First-principles data

## AlScLa$_{2}$O$_{6}$ (R$\bar{3}$, no. 148)
TPSSh results
theoretical band gap: 5.48 eV

## Zn$_{2}$MgS$_{3}$ (R3m, no. 160), on the lattice of CdZn2S3
DFT-HSE06 results
theoretical band gap: 3.50 eV

## In$_{2}$GaBAs$_{4}$ (P3m1, no. 156)
DFT-HSE06 results
theoretical band gap: 0.00 eV

## CuCdAlS3 (Cm), +2% biaxial strain in the (001) plane, other dimensions held
optB88-vdW results
theoretical band gap: 0.64 eV

## InPdNb$_{3}$Hf (P1, no. 1)
HSE12s results
theoretical band gap: 0.00 eV

## Al$_{7}$P$_{5}$Sb$_{2}$ (R3m, no. 160)
DFT-HSE06 results
theoretical band gap: 0.76 eV

## GaZnYMg (F$\bar{4}$3m, no. 216), on the lattice of MgYAuGa
DFT-HSE06 results
theoretical band gap: 0.00 eV

## Tl$_{3}$La$_{3}$S$_{3}$TeSe$_{2}$ (Cm, no. 8), +1.8% shear strain between [100] and [010]
DFT-HSE06 results
theoretical band gap: 2.40 eV

## CaZn5P4 (P-3m1)
DFT (LDA) results
theoretical band gap: 0.00 eV

## AlInN$_{2}$ (P$\bar{4}$m2, no. 115), at 6 GPa
HSE06@PBE results
theoretical band gap: 2.43 eV
expt.: Al0.5In0.5N (alloy, wurtzite, P63mc): optical gap = 2.56 eV (film, sputtered on sapphire, degenerate n-type 10^20-10^21 cm-3, Burstein-Moss shifted)

## ZrAgCu (P-6m2)
DFT-HSE06 results
theoretical band gap: 0.00 eV

## CuBa$_{2}$O$_{3}$ (Immm, no. 71), +1% uniaxial strain along [001]
DFT-HSE06 results
theoretical band gap: 0.00 eV

## TlSbF4 (C2)
r2SCANh results
theoretical band gap: 5.07 eV

## Cu$_{2}$CaAs$_{2}$ (P$\bar{3}$m1, no. 164), on the lattice of CaMn2As2
MS-B86bl results
theoretical band gap: 0.00 eV

## NbLi$_{3}$O$_{4}$ (C2/m, no. 12)
DFT-HSE06 results
theoretical band gap: 4.04 eV

## Mg$_{3}$HgSe$_{4}$ (P$\bar{4}$3m, no. 215)
DFT-PBEsol results
theoretical band gap: 1.33 eV

## SrVZnF6 (P312)
DFT (LDA) results
remark: doubtful: the gap is so narrow that the bands may be crossed or inverted
theoretical band gap: 0.14 eV

## tetragonal WO$_{3}$ (P4/nmm, no. 129), -3.6% biaxial strain in the (100) plane
DFT-HSE06 results
remark: doubtful: the cell's symmetry or starting geometry may have kept it from a lower structure
theoretical band gap: 1.65 eV
expt.: unstrained WO3 (P21/c): band gap = 2.8 eV (approximate)

## GaBa$_{2}$SbO$_{6}$ (Fm$\bar{3}$m, no. 225)
evGW@r2SCAN results
theoretical band gap: 2.77 eV

## AlGa$_{3}$SbAs$_{3}$ (Pmm2, no. 25)
SCAN results
theoretical band gap: 0.58 eV

## HfAu2Zn (Fm-3m)
SCAN results
theoretical band gap: 0.00 eV

## LiLaSe2 (#164)
evGW@r2SCAN results
theoretical band gap: 3.28 eV

## TiSiC$_{2}$ (P3m1, no. 156), at 12 GPa
DSH results
theoretical band gap: 1.87 eV

## Sr$_{2}$Ca$_{2}$SbBiO (I4mm, no. 107), +1% uniaxial strain along [001]
MS-PBEl results
theoretical band gap: 1.07 eV

## SnGe$_{3}$S$_{4}$ (Pm, no. 6), +2.4% biaxial strain in the (001) plane
DFT-HSE06 results
theoretical band gap: 1.74 eV
expt.: Ge0.75Sn0.25S (Pnma): band gap = 1.4 eV (nanostructure, diffuse reflectance)

## Cs2PtSTe (Imm2)
DFT-r2SCAN results
theoretical band gap: 1.29 eV

## ZnNi$_{5}$Se (P4/mmm, no. 123)
DFT-r2SCAN results
theoretical band gap: 0.00 eV

## FeCa$_{2}$N$_{2}$ (C2/m, no. 12)
DFT-HSE06 results
remark: not the ground state; doubtful
theoretical band gap: 0.61 eV

## Al$_{2}$Ta$_{3}$Zr (Fmm2, no. 42), on the lattice of ZrTa3Ga2
DFT-HSE06 results
theoretical band gap: 0.00 eV

## Al$_{2}$Ag$_{4}$TiHf (P$\bar{6}$m2, no. 187), on the lattice of HfTiPd4Al2
BLYP results
theoretical band gap: 0.00 eV

## MoN$_{2}$ (P6$_{3}$/mmc, no. 194), at 20 GPa
DFT-HSE06 results
theoretical band gap: 1.79 eV

## PdLaMgSi$_{2}$ (I$\bar{4}$m2, no. 119)
DFT-r2SCAN results
theoretical band gap: 0.00 eV